Computed values

NiCu8Sb3 in I-4m2, +1% strain along [001], no Poisson relaxation
functional: GGA-PBE
DOS within ~0.4 eV of EF: 0.370 states/eV per atom

SnSb2Se2Te2 in R-3m, +1.6% biaxial strain parallel to (0001)
functional: LDA
average volume per atom: 28 Å^3/atom

WSeTe, sheet
functional: r²SCAN
remark: doubtful
EA: 3.3 eV

Mo2SeTe3 in P3m1, +2% uniaxial strain along [11-20]
functional: LDA
remark: without LO-TO splitting
highest optical phonon frequency at Γ: 315 cm-1

ZrMoCN in P-3m1, -3% biaxial strain parallel to (0001)
functional: PET-MAD-S 1.6 (machine-learned potential)
E(ε) − E(0): 24.68 meV atom⁻¹
average of the two in-plane principal stresses (tension taken as positive): -11.47 GPa

AgAsSe2 in R-3m
functional: PET-OMat-S (machine-learned potential)
average volume per atom: 22 Å^3/atom
measured: volume = 22.54 Å³/atom (diffraction)

Ga3AlN4 in P3m1
functional: GGA-PBE
average volume per atom: 12 Å^3/atom

FeCoSn2 in P2/m
functional: GGA-PBEsol
length of lattice vector a: 5.112 angstrom
b: 4.259 angstrom
c-axis length: 9.212 angstrom
density ρ: 8.748 g/cm³
mean nearest-neighbour (NN) spacing: 2.570 angstrom
interaxial angle β in the conventional cell: 90.24 deg

rutile TiO2 in P42/mnm, +0.75% shear strain between [100] and [001]
functional: mBJ
computed smallest valence-to-conduction band gap at the same k-point: 2.745 eV
measured: unstrained TiO2 (rutile, P42/mnm): smallest direct gap = 3.2 eV

AlCu in R-3m, +1.6% biaxial strain parallel to (10-10)
functional: PET-MAD-S 1.6 (machine-learned potential)
average volume per atom: 14 Å^3/atom
measured: unstrained AlCu (C2/m): volume = 14.03 Å³/atom (diffraction)

ZnCdSSe in Pm, uniaxially strained by -1% along [010]
functional: GLLB-SC
direction-averaged hole mass mh (harmonic mean): 0.337 m0

L10 iron palladium
functional: GGA-PBEsol
lowest zone-center optical phonon frequency (negative if imaginary): 174.9 cm-1

ZrO2 in Pca21, +1.6% uniaxial strain along [001], other dimensions held
functional: r2SCAN+rVV10
direction-averaged hole mass mh (harmonic mean): 1.948 m0
E(ε) − E(0): 3.155 meV atom⁻¹
uniaxial tensile stress (negative in compression): 6.063 GPa

Al4TeSeS2 in Fmm2
functional: GGA-PBE
DOS within ~0.2 eV of EF: 0.104 states/eV per atom

SrCaRu2O6 in Amm2, uniaxially strained by +0.8% along [001]
functional: MACE-MPA-0 (machine-learned potential)
average volume per atom: 12 Å^3/atom

tellurium-I, +1% biaxial strain parallel to (0001)
functional: GGA-PBE
remark: doubtful: the gap is so narrow that the bands may be inverted
direction-averaged hole mass mh (harmonic mean): 0.125 m0
measured: unstrained Te (P3121): hole mass = 0.19 m_e (density-of-states)